Crystal	Space group	Case	Functional	Remark	Result	expt.
Zr2TiNbN4	P-6m2	(11-20) surface, 7.6 Å film	PET-MAD-S 1.6 (machine-learned potential)	-	surface formation energy 2.66 J m-2	-
Zr5TaC2N4	P-6m2	-	DFT-PBEsol	-	DOS within ~0.4 eV of EF 0.252 states/eV per atom	-
Sr2Pd2SiGe5	Amm2	-	MS-PBEl	-	theoretical bandgap energy 0.00 eV	-
L12 MnNi3	-	Sn substitutional on Ni, 1 out of 24	GAM	-	DOS within ~0.4 eV of EF 0.895 states/eV per atom; spin polarization near the Fermi level -40.74 %; largest on-site spin moment 3.613 Bohr magnetons	-
InGa3TeSe3	P3m1	I substitutional on Te, 1 out of 4	MACE-MPA-0+D3(BJ) (machine-learned potential)	-	energy of substitution -0.33 eV	-
KHS(100)	Cmcm	7.0-Å-thick slab	hybrid DFT (HSE06)	-	theoretical bandgap energy 4.04 eV	-
L12 PtCu3	-	As substitutional on Pt, 1 out of 8	BEEF-vdW	doubtful: it includes the strain energy of another functional's geometry	energy of substitution 0.48 eV	-
CdMgZnS3	Pm	-	DFT (LDA)	doubtful: it includes the strain energy of another functional's geometry	energy relative to the composition-weighted average of CdZn2S3 and CdMg2S3 in their R3m forms 5.250 meV/atom	-
IrRh5Pt4	P4/mmm	Au substitutional on Rh (site 1 of 3), 10% Au doping	BEEF-vdW	-	DOS within ~0.4 eV of EF 1.590 states/eV per atom	-
wolframite-type MgWO4	-	Y substitutional on Mg, 1 out of 4	mBJ	-	net μ_spin per cell 1 Bohr magnetons; largest on-site spin moment 0.722 Bohr magnetons	-
Fe5Co	P-3m1	(11-20) surface, 4.0 Å film	PBEsol+DMFT	-	highest long-lived on-site d-electron moment in the paramagnetic (PM) phase 2.289 Bohr magnetons; max. d-shell μ_inst 2.617 Bohr magnetons	-
Pb3Cd3S4Se2	Cm	neutral Cd vacancy (next to 4 S), periodic cell with 36 atoms	r²SCAN0	doubtful	theoretical widest band gap in the vicinity of the Fermi level 1.806 eV	-
In8NAs7	R3	-	PET-OMat-S (machine-learned potential)	-	Debye temperature from elastic constants 226.9 K	-
TaNb3C2	Pmn21	-	PET-MAD-S 1.6 (machine-learned potential)	-	volume per atom 14.0 Å^3/atom	-
skippenite (Bi2Se2Te)	R-3m	Mo substituting for Bi, 1 in 14	hybrid DFT (HSE06)	-	theoretical widest band gap in the vicinity of the Fermi level 1.075 eV; theoretical E_LUMO − E_HOMO 1.075 eV; net μ_spin per cell 3 Bohr magnetons; largest on-site spin moment 2.335 Bohr magnetons	undoped Bi2Se2Te (alloy, R-3m): band gap = 0.25 eV (ARPES at 10-80 K)
MnFe6Ga	P-6m2	neutral Fe vacancy (site 2 of 2), 24-atom supercell, elemental reference states	r²SCAN+rVV10	doubtful: it includes the strain energy of another functional's geometry	formation energy 1.20 eV	-
NaMnO4	P21/c	-	DFT (r2SCAN)	-	ΔHf -1.49 eV atom⁻¹	-
Sc2CuGa2	P4/mbm	-	PET-OMat-S (machine-learned potential)	-	ΔHf -0.49 eV atom⁻¹	-
Li4Mn2Br7Cl	Imm2	distant pair	HSEsol	-	theoretical widest band gap in the vicinity of the Fermi level 4.332 eV; theoretical E_LUMO − E_HOMO 4.332 eV; net μ_spin per cell 20 Bohr magnetons; largest on-site spin moment 4.646 Bohr magnetons	-
Cs2KRbAs6	Fmm2	-	hybrid DFT (HSE06)	-	ρ 3.660 g/cm³; ⟨dNN⟩ 2.902 Å; unit-cell parameter a 9.109 Å; b 16.32 Å; cell length c 10.25 Å; average nearest-neighbor distance around Rb (CN = 10) 3.629 Å	-
Mg2AgF5	Cmcm	neutral O at an interstitial site, 48-atom supercell, elemental reference states	DFT-PBEsol	-	formation energy 2.37 eV	-
CaY4Pt5	-	film with its surfaces parallel to the (101) planes, around 10 Å thick, {510} surface in the parent cubic setting, substitutional Pd on the outermost Pt sites	DFT-PBEsol	-	⟨dNN⟩ 2.823 Å; vertical distance between the top and bottom atoms 8.963 Å; substituent–host NN distance in the slab 2.753 Å	-
NiCo2Se4	I41/amd	S substitutional on Se, 1 out of 16	DFT-PBEsol	-	DOS within ~0.4 eV of EF 0.502 states/eV per atom	-
YAlSi	I41md	neutral Ar at an interstitial site, 30-atom supercell, elemental reference states	hybrid DFT (HSE06)	doubtful: it includes the strain energy of another functional's geometry	formation energy 6.42 eV	-
Nb6O	C2/m	N substitutional on O, 1 out of 4	DFT (r2SCAN)	-	DOS within ~0.4 eV of EF 0.678 states/eV per atom	-
Sc6Ru5Sn(001)	Immm	6.8-Å-thick slab	DFT-PBEsol	-	work function φ 4.09 eV	-
Ta4NbW	P4/mmm	-	MACE-MPA-0 (machine-learned potential)	-	B0 216 GPa	-
TiCoNiCu	Pmmm	Pt substitutional on Ni, 1 out of 8	DFT (r2SCAN)	-	energy of substitution -0.77 eV	-
CdZnGeO4	Cm	neutral F at an interstitial site, 28-atom supercell, elemental reference states	DFT-PBEsol	-	formation energy -0.59 eV	-
FeIr7	I4/mmm	-	PBEsol+DMFT	-	highest long-lived on-site d-electron moment in the paramagnetic (PM) phase 1.508 Bohr magnetons; max. d-shell μ_inst 2.267 Bohr magnetons	-
Li2HfTeO6	R3	neutral O vacancy (4-fold site), 70-atom supercell, elemental reference states	DFT (r2SCAN)	-	formation energy 3.22 eV	-
CaMgAuAl	C2/m	-	DFT (r2SCAN)	-	volume per atom 22.0 Å^3/atom	-